First-principles data

## AuCuSO in R3m, keeping the LaCuSO lattice
EV93 results
density of states within about 0.2 eV of the Fermi energy: 0.680 states/eV per atom
average Fermi velocity: 2.827 10⁵ m/s

## Ni2SSe in Cmmm
PBEsol+DMFT results
highest long-lived on-site d-electron moment in the paramagnetic (PM) phase: 0.367 Bohr magnetons
instantaneous d-shell moment (maximum over sites): 1.048 Bohr magnetons
quasiparticle mass enhancement factor m*/m$_{b}$: 1.768

## Na$_{3}$LiSe$_{4}$ in Amm2
PBEsol results
V/N: 27.5 Å^3/atom

## ZrHfS3Se in Cm
rev-vdW-DF2 results
V/N: 22.9 Å^3/atom

## TiAuB in P-3m1
GAM results
V/N: 13.2 Å^3/atom

## VMn$_{2}$GaO$_{6}$ in R3, -0.8% (0001) biaxial strain
PBEsol results
density of states within about 0.2 eV of the Fermi energy: 0.410 states/eV per atom
spin polarisation in the vicinity of the Fermi level: 97.35 %
maximum local spin moment: 3.504 Bohr magnetons
strain energy: 1.703 meV atom⁻¹
half-trace of the in-plane stress tensor (compression negative): -2.913 GPa

## VRu in Imma
PBEsol results
computed VBM–CBM gap: 0.00 eV
expt.: VRu (CsCl type, Pm-3m): band gap = 0 eV (a metal, no gap)

## Sr$_{2}$BiSbO$_{6}$ in R-3, keeping the Ca$_{2}$BiSbO$_{6}$ lattice
PBEsol results
absorption edge at α = 10 μm⁻¹: 2.990 eV
optical reflectivity at a wavelength of 589 nm: 17.81 %
RI at 589 nm: 2.460
Im(ñ) at 589 nm: 0.000
RI at 193 nm: 2.219
Im(ñ) at 193 nm: 1.061

## MgGaInSe$_{2}$STe in P1
PET-MAD-S 1.6 (machine-learned potential) results
lowest Γ-point phonon frequency excluding acoustic modes (imaginary reported as negative): 72.24 cm^-1

## La$_{2}$Pd$_{4}$Sn$_{3}$Si in P-4m2
MS-PBEl results
formation enthalpy: -0.88 eV per atom

## parkerite-type Pd$_{3}$Bi$_{2}$Se$_{2}$
LAK results
density of states within about 0.4 eV of the Fermi energy: 0.298 states/eV per atom

## CsNa$_{2}$As in R3m
PBEsol+D3 results
formation enthalpy: -0.34 eV per atom

## CdZr$_{3}$O in Cmcm
LDA results
density of states within about 0.2 eV of the Fermi energy: 0.711 states/eV per atom

## elemental nitrogen in C2/c, under 6 GPa
r²SCAN+D3(BJ) results
electron band mass: 1.27 mₑ

## α-perfluoromethane in C2/c
MN12-SX results
computed VBM–CBM gap: 11.81 eV

## In2B2Sb3As in P3m1
LDA results
computed VBM–CBM gap: 0.00 eV

## trisodium hexafluorochromate in P-31c
LDA results
computed VBM–CBM gap: 2.25 eV

## AmO2 in I41/amd
PBEsol+SOC results
maximum local spin moment: 4.829 Bohr magnetons
largest orbital moment magnitude on any atom: 1.481 Bohr magnetons
energy relative to the fluorite phase: 135.9 meV atom⁻¹

## Li$_{2}$AgAuP$_{4}$ in P1
HSE06 results
computed E$_{g}$^dir: 1.102 eV

## Ti$_{3}$AuIn$_{2}$ in P4/mmm
r²SCAN results
density of states within about 0.2 eV of the Fermi energy: 0.880 states/eV per atom
isotropic shear modulus μ (Hill approximation): 59.21 GPa
Young's modulus (Voigt–Reuss–Hill average): 152.3 GPa
elastic constant C$_{11}$: 179.5 GPa
elastic constant C$_{12}$: 83.48 GPa
elastic constant C$_{13}$: 93.02 GPa

## HfFeIr$_{2}$Co$_{2}$Al$_{2}$ in P-4m2
PBEsol results
formation enthalpy: -0.58 eV per atom

## Cr$_{2}$TaMoC$_{4}$ in Pmm2, uniaxial strain ε = +1.5% along [010]
r²SCAN results
V/N: 9.7 Å^3/atom

## TaSn$_{2}$Pt$_{2}$Te$_{10}$ in C2/m
r²SCAN+D3(BJ) results
average Te-site bond length (3 nearest neighbors): 2.841 Å

## CBrN in I4mm
r²SCAN+D3(BJ) results
remark: doubtful
direction-averaged hole mass m$_{h}$ (harmonic mean): 1.573 mₑ

## ZrTe in P-6m2
rMS-RPBEl results
density of states within about 0.2 eV of the Fermi energy: 0.144 states/eV per atom

## Rb$_{2}$MnI$_{4}$ in I4/mmm
PBEsol results
remark: not the ground state
magnetic moment: 0.71 μB per atom

## In$_{8}$Al$_{2}$AsPSb$_{8}$ in C222
r²SCAN results
formation enthalpy: -0.25 eV per atom

## LiRu$_{3}$C in Pm-3m
LDA results
density of states within about 0.2 eV of the Fermi energy: 1.251 states/eV per atom

## Ni$_{3}$Sn in P6$_{3}$/mmc
r²SCAN results
V/N: 12.6 Å^3/atom
expt.: volume = 12.89 Å³/atom (diffraction)

## Ac2NOCl in P3m1
SG4 results
incompressibility: 64 GPa

## Cd4Mg3ZnS2Te6 in Cm, +4.5% shear strain between [010] and [100]
PBEsol results
computed E$_{g}$^dir: 0.905 eV

## CaBi$_{2}$TiO$_{6}$ in R3
SevenNet-0 (machine-learned potential) results
lowest Γ-point phonon frequency excluding acoustic modes (imaginary reported as negative): 79.06 cm^-1